Calculated properties

According to optB88-vdW, cubic TbIG [Ia-3d, #230] has an elastic stiffness coefficient c33 of 251 GPa, an elastic stiffness coefficient c44 of 68.2 GPa and an elastic stiffness coefficient c66 of 68.2 GPa.
According to vdW-DF3-opt2, wurtzite-derived beryllium silicon nitride has an elastic stiffness coefficient c33 of 519 GPa, an elastic stiffness coefficient c44 of 156 GPa and an elastic stiffness coefficient c66 of 184 GPa.
According to r2SCANh, rhombohedral hexaboron monoxide [R-3m, #166] has an elastic stiffness coefficient c33 of 490 GPa, an elastic stiffness coefficient c44 of 191 GPa and an elastic stiffness coefficient c66 of 250 GPa.
According to BLYP, fcc palladium has an elastic stiffness coefficient c33 of 153 GPa, an elastic stiffness coefficient c44 of 48.6 GPa and an elastic stiffness coefficient c66 of 48.6 GPa. Experimentally, Pd (Fm-3m) has a C44 of 71.73 GPa (fcc, single crystal, 300 K, adiabatic).
According to r2SCAN+D3, spinel-type dipotassium tetracyanozincate has an elastic stiffness coefficient c33 of 27.1 GPa, an elastic stiffness coefficient c44 of 3.2 GPa and an elastic stiffness coefficient c66 of 3.2 GPa.
According to r2SCAN+D4, NaSi3BO8 [P-1] has an elastic stiffness coefficient c33 of 122 GPa, an elastic stiffness coefficient c44 of 60.4 GPa and an elastic stiffness coefficient c66 of 40.4 GPa.
According to SCAN, fcc Ir [Fm-3m] has an elastic stiffness coefficient c33 of 702 GPa, an elastic stiffness coefficient c44 of 298 GPa and an elastic stiffness coefficient c66 of 298 GPa. Experimentally, it has a C44 of 256 GPa (single crystal, 300 K).
According to r2SCAN+D4, cubic caesium [Im-3m, #229] has an elastic stiffness coefficient c33 of 2.2 GPa, an elastic stiffness coefficient c44 of 1.3 GPa and an elastic stiffness coefficient c66 of 1.3 GPa. Measurements on Cs (Im-3m) find a C44 of 1.48 GPa (bcc, single crystal, 78 K).
According to r2SCAN0, alpha-BIBO has an elastic stiffness coefficient c33 of 140 GPa, an elastic stiffness coefficient c44 of 14.9 GPa and an elastic stiffness coefficient c66 of 76.9 GPa.
At the revTPSS level, tetragonal terbium tetraboride [P4/mbm, #127] shows an elastic stiffness coefficient c33 of 452 GPa, an elastic stiffness coefficient c44 of 124 GPa and an elastic stiffness coefficient c66 of 139 GPa.
At the rev-vdW-DF2 level, half-Heusler HfCoSb shows an elastic stiffness coefficient c33 of 284 GPa, an elastic stiffness coefficient c44 of 74.0 GPa and an elastic stiffness coefficient c66 of 74.0 GPa.
At the r²SCAN level, Cs2AgBiBr6 [Fm-3m] shows an elastic stiffness coefficient c33 of 41.3 GPa.
According to vdW-DF2, η-TiNi3 [P63/mmc, #194] has an elastic stiffness coefficient c33 of 290 GPa, an elastic stiffness coefficient c44 of 67.5 GPa and an elastic stiffness coefficient c66 of 82.7 GPa.
According to OFR2, delta-tungsten monocarbide has an elastic stiffness coefficient c33 of 958 GPa, an elastic stiffness coefficient c44 of 307 GPa and an elastic stiffness coefficient c66 of 237 GPa. As measured, it has a C33 of 972 GPa (single crystal, ultrasonic pulse-echo) and a C44 of 328 GPa (single crystal, ultrasonic pulse-echo).
At the r2SCAN+rVV10 level, zinc-blende cadmium(II) selenide [F-43m, #216] shows an elastic stiffness coefficient c33 of 64.6 GPa, an elastic stiffness coefficient c44 of 21.6 GPa and an elastic stiffness coefficient c66 of 21.6 GPa.
At the vdW-DF2 level, hexagonal SrIn2As2 [P63/mmc, #194] shows an elastic stiffness coefficient c33 of 65.3 GPa, an elastic stiffness coefficient c44 of 21.7 GPa and an elastic stiffness coefficient c66 of 25.4 GPa.